DFT results

Calculations on a neutral missing S atom in tetragonal Cs₃RbS₂ (P4̄m2, no. 115) (24-atom cell, from the pure elements) with PBEsol+D3(BJ) (remark: doubtful: it includes the strain energy of another functional's geometry) yield a defect formation energy of 4.97 eV.
Calculations on the tetragonal AlInN₄Sc₂(110) surface (P4mm, no. 99) (4.5 Å film) with r²SCAN yield a γ_surf of 1.06 J/m^2.
Calculations on HfPd6Zn5 (Cmmm) with r²SCAN yield an a of 4.079 Å, a cell parameter along the b axis of 12.14 Å, a unit-cell parameter c of 7.077 Å, a ρ_calc of 10.84 g/cm³, a mean nearest-neighbour distance of 2.653 Å and a minimum atomic pair distance r_min of 2.632 Å.
Calculations on rhombohedral Bi₂Li₄Sr (R3̄m, no. 166) with HSE yield an average volume per atom of 24.4 A^3/atom.
Calculations on monoclinic Al₃W (C2/m, no. 12) with optB88-vdW yield a N(E) within ~0.4 eV of EF of 0.182 states/eV per atom.
With GGA-PBEsol, we obtain for the (010) surface of TlMnCl3 (Pnma) (5.6 Å film) a maximum local spin moment of 4.214 μB.
With HSE, we obtain for hexagonal NSc₂Sn (P6₃/mmc, no. 194) a calculated bandgap of 0.00 eV.
With r2SCAN+D3(BJ)-ATM, we obtain for a neutral S vacancy in Mg4STe3 (Pmm2) (32-atom cell, from the pure elements) (remark: doubtful: it includes the strain energy of another functional's geometry) a defect formation energy of 4.97 eV.
With HSE, we obtain for ZnIn2Se3S (Cm) an electron band mass of 0.16 m_e.
With GGA-PBEsol, we obtain for C54 Si₂Ti an average volume per atom of 13.8 A^3/atom. Measurements on it find a volume of 14.14 Å³/atom (diffraction).
With r²SCAN, we obtain for Ti2CrRh2CoAl2 (P-4m2) an a of 4.259 Å and a unit-cell parameter c of 6.069 Å.
Calculations on Zr3ZnO (Cmcm) with r²SCAN yield a θD from the mean sound velocity of 444.1 K.
With DFT-LDA, we obtain for substitutional Zr on the Ir site in D019 Ir₃Mo (16.7% Zr) a N(E) within ~0.4 eV of EF of 0.765 states/eV per atom.
With vdW-DF, we obtain for the hexagonal Ag₃GeSi₂Y₃(101̄0) surface (P6̄2m, no. 189) (6.0 Å film) (remark: doubtful: it includes the strain energy of another functional's geometry) a γ_surf of 1.44 J/m^2.
Calculations on the tetragonal AuInNi₂(100) surface (I4̄m2, no. 119) (7.6 Å film) with r²SCAN yield a γ_surf of 1.52 J/m^2.
With AM05, we obtain for cubic Bi₃Ga (Pm3̄m, no. 221) a calculated bandgap of 0.00 eV.